Sn3Si5 [Pm], neutral O interstitial, 32-atom cell by r²SCAN -> calculated largest E_g near the Fermi energy 0.490 eV, calculated electronic gap between occupied and empty levels 0.490 eV
ScGeNbO6 [P4_2nm], Zr_Nb defect, 1 in 4 by HSE -> calculated largest E_g near the Fermi energy 3.533 eV, calculated electronic gap between occupied and empty levels 0.000 eV
In7GaS8 [Pm] by HSE -> calculated largest E_g near the Fermi energy 2.396 eV, calculated electronic gap between occupied and empty levels 2.396 eV
In3Al3P2As4 [P3m1], Si_P defect (next to 4 Al), 1 in 6 by DFT-LDA -> calculated largest E_g near the Fermi energy 0.491 eV, calculated electronic gap between occupied and empty levels 0.000 eV
tribarium silicate [I4/mcm], Cs_Ba defect (8-fold site), 1 in 12 by DD-r2SCANH -> calculated largest E_g near the Fermi energy 3.958 eV, calculated electronic gap between occupied and empty levels 1.216 eV, total magnetic moment per cell 1 Bohr magnetons, maximum site-projected spin moment 0.422 Bohr magnetons
CdHg3SeTe3 [R3m] by HSE -> calculated largest E_g near the Fermi energy 0.421 eV, calculated electronic gap between occupied and empty levels 0.421 eV
La3YO6 [R-3], Ca_La defect, 1 in 12 by HISS -> calculated largest E_g near the Fermi energy 3.649 eV, calculated electronic gap between occupied and empty levels 2.354 eV, total magnetic moment per cell 1 Bohr magnetons, maximum site-projected spin moment 0.856 Bohr magnetons
platinum(IV) sulfide, sheet by HSEsol -> calculated largest E_g near the Fermi energy 2.638 eV, calculated electronic gap between occupied and empty levels 2.638 eV
Ga2Al2PAs3 [Cm] by WC -> calculated largest E_g near the Fermi energy 1.259 eV, calculated electronic gap between occupied and empty levels 1.259 eV
O1-NiO2 [P-3m1] by HSE06+D3 -> calculated largest E_g near the Fermi energy 2.616 eV, calculated electronic gap between occupied and empty levels 2.616 eV
wolframite-type nickel(II) molybdate [P2/c], Si_O defect (next to 2 Mo and 1 Ni), 1 in 32 by TM (remark: not the ground state) -> calculated largest E_g near the Fermi energy 0.369 eV, calculated electronic gap between occupied and empty levels 0.000 eV; vs expt.: undoped NiMoO4 (P2/c): band gap 1.7 eV (polycrystal, 295 K, optical reflectance edge)
Sr2Ag2SeTeF2 [P4mm] by AM05 -> calculated largest E_g near the Fermi energy 0.992 eV, calculated electronic gap between occupied and empty levels 0.992 eV
BaSr2CrF8 [P-1], neutral V_Sr defect, 36-atom cell by GGA-PBEsol -> calculated largest E_g near the Fermi energy 1.319 eV, calculated electronic gap between occupied and empty levels 1.319 eV
anatase-type stannic oxide [I4_1/amd] by GGA-PBEsol -> calculated largest E_g near the Fermi energy 1.492 eV, calculated electronic gap between occupied and empty levels 1.492 eV; vs expt.: SnO2 (phase not stated): band gap 3.6 eV (macroscopic bulk)
SnGe2SiSe8 [P-4], neutral Sn_Si defect, 48-atom cell by DD-r2SCANH -> calculated largest E_g near the Fermi energy 3.032 eV, calculated electronic gap between occupied and empty levels 3.032 eV
alpha-copper(I) gallium oxide, Ru_Ga defect, 25% Ru by SCAN+rVV10 (remark: doubtful: the run may have ended in a false, metastable or unconverged electronic or spin state) -> calculated largest E_g near the Fermi energy 0.787 eV, calculated electronic gap between occupied and empty levels 0.000 eV; vs expt.: undoped CuGaO2 (R-3m): band gap 2.55 eV (powder, optical absorption)